rocksalt PbS; r2SCAN-L; computed electronic band gap 0.71 eV [expt.: band gap 0.41 eV (cubic, 298 K)]
Ba₂Ir (space group P6₃mc); optB88-vdW (remark: doubtful: it relaxed to a cell whose proportions differ from the given one's by over 8%); computed electronic band gap 0.00 eV
Li₄OI₂ (space group I4/mmm), at the lattice parameters of Li₄OBr₂; DFT (r2SCAN); computed electronic band gap 4.95 eV
VPt₂Al (space group Fm-3m); rSCAN; computed electronic band gap 0.00 eV
LiBO2 (space group I-42d); DD-r2SCANH; computed electronic band gap 11.43 eV [expt.: LiBO2 (P21/c): optical gap 7.56 eV (vacuum-UV transmission cutoff)]
TiTaCr₄ (space group F-43m); HSE03+SOC; computed electronic band gap 0.00 eV
HoCo₃B₂ (space group P6/mmm), +1.5% [11-20] uniaxial strain; hybrid DFT (HSE06); computed electronic band gap 0.00 eV
BaSrMgAs₂ (space group Cm); hybrid DFT (HSE06); computed electronic band gap 1.62 eV
Mo₂SnP (space group Pmn2₁), at the lattice parameters of Mo₂AsP; hybrid DFT (HSE06); computed electronic band gap 0.00 eV
MgRuIrSn (space group Imm2); hybrid DFT (HSE06); computed electronic band gap 0.00 eV
IrPdO₄ (space group Cmmm), +0.75% equibiaxial strain in (001); M06-SX; computed electronic band gap 0.00 eV
LaNiPdAs₂ (space group F222); hybrid DFT (HSE06); computed electronic band gap 0.00 eV